YGaN2 (P3m1) (on the lattice of InGaN2) was studied in HSE06, where its computed direct gap E_g,dir equals 2.801 eV.
CdZn₂Sc₂O₆ (R3m) was studied in HSE06, where its computed direct gap E_g,dir equals 2.694 eV.
Within PBEsol, In3AlGa2P6 (P31m) (+1% biaxial strain in the (0001) plane) is found to have a computed direct gap E_g,dir of 0.886 eV.
Pb₂SSe (P4/mmm) (under uniaxial strain of +2% in the [001] direction) was studied in WC, where its computed direct gap E_g,dir equals 0.239 eV. Experiment gives unstrained PbS0.5Se0.5 (alloy, Fm-3m) a band gap of 0.33 eV (300 K).
Within GFN1-xTB (tight binding), wurtzite SiGe (P63mc) is found to have a computed direct gap E_g,dir of 1.049 eV.
Within PBE, In₂Te₃ (diindium tritelluride) (Imm2) (under uniaxial strain of +3% in the [001] direction) (remark: doubtful: the gap is so narrow that the bands may be crossed or inverted) is found to have a computed direct gap E_g,dir of 0.175 eV. In experiments on unstrained In2Te3 (F-43m), the smallest direct gap is 1.14 eV (298 K).
Within HSE06@PBE, Ba₃HfSn₂O₉ (P4/mmm) (ε_biax = -3% in the (001) plane, all other strains zero) is found to have a computed direct gap E_g,dir of 4.089 eV.
Within HSE06, anti-Ruddlesden–Popper Ba₄As₂O is found to have a computed direct gap E_g,dir of 1.211 eV.